DFT results

Crystal & Space group & Case & observed & Theory & Result \\
\hline
Fe6TeSe5 & R32 & - & - & PBE & maximum spin magnetic moment on a single atom 2.745 μB \\
Mg2ZnHgSTe3 & Pmm2 & -1% biaxial strain in the (001) plane & - & PBEsol & mean atomic volume 29.1 Å^3/atom \\
PdTi$_3$Si$_4$ & Pm & biaxially strained by -1% in the (001) plane & - & LAK & calculated band gap 0.00 eV \\
Sn$_4$C$_3$Ge & R3m & - & - & rev-vdW-DF2 & calculated band gap 0.00 eV \\
Al$_3$PAsSb & P3m1 & - & - & PET-MAD-S 1.6 (machine-learned potential) & K$_0$ 64 GPa \\
Ge3Sn3N8 & R-3m & +1% biaxial strain in the (11-20) plane & - & PBEsol & reciprocal of the direction-averaged inverse hole effective mass 0.696 m₀; E$_{strain}$ 2.936 meV/atom; half-trace of the in-plane stress tensor (compression negative) 4.281 GPa \\
Ta2O5 & C2/m & - & Ta2O5 (Amm2): band gap 4.0 eV (powder, diffuse reflectance) & r2SCAN+SOC & calculated direct gap E$_g$,dir 3.820 eV \\
Pb$_2$Cd$_3$Pt$_3$ & Pmm2 & - & - & PET-OMat-S (machine-learned potential) & mean atomic volume 21.7 Å^3/atom \\